Calculated properties

| formula | space group | system | method | remark | calculated band gap [eV] | experiment |
|---|---|---|---|---|---|---|
| Rb2SeBr4I2 | C2/m, monoclinic | - | GW (G0W0@HSE06) | - | 2.82 | - |
| Sc3Pd2Ni | P4/mmm, tetragonal | - | DFT-HSE06 | - | 0.00 | - |
| ZnCdTe2 | P3m1, trigonal | - | DFT-HSE06 | - | 0.30 | - |
| MoW2N6 | C222 | at 1.5 GPa | HSE03+SOC | - | 1.23 | - |
| GeZrSnO6 | Cm, monoclinic | - | DD-r2SCANH | - | 4.89 | - |
| HgAs2 | Pna2_1, orthorhombic | - | HISS | - | 1.20 | - |
| Ca4SeS5 | Cm, monoclinic | fixed Ba4SeS5 cell | OFR2 | doubtful: a control may not isolate what it is meant to, or may not be quite as described | 1.90 | - |
| Ga7AlS8 | P3m1 | +1% uniaxial strain along [11-20], other dimensions held | DD-RSH-CAM | - | 2.47 | - |
| molybdenum trisulphide (MoS3) | P4/ncc, tetragonal | - | r2SCAN+D3(BJ) | - | 1.15 | - |
| PbSn2ZnTe4 | C2/m | - | DFT-HSE06 | - | 0.00 | - |
| 2H-tungsten telluride | P6_3/mmc, hexagonal | - | rev-vdW-DF2 | - | 0.78 | WTe2 (Pmn21): band gap = 0.07 eV (nanostructure, 1 layer, micro-focus laser ARPES at 30-40 K) |
| W7Ir | C2/m, monoclinic | - | DFT-HSE06 | - | 0.00 | - |
| Sc2CuGa3 | P3m1 | - | HISS | - | 0.00 | - |
| In4AlAs5 | I-4m2, tetragonal | fixed In4AlP5 cell | LC-ωPBE | - | 5.78 | - |
| Ir3Ni3Ge2Si | P-62m, hexagonal | - | SCAN | - | 0.00 | - |
| InAl2P3 | Cc, monoclinic | - | r2SCAN+D3(BJ)-ATM | - | 1.96 | - |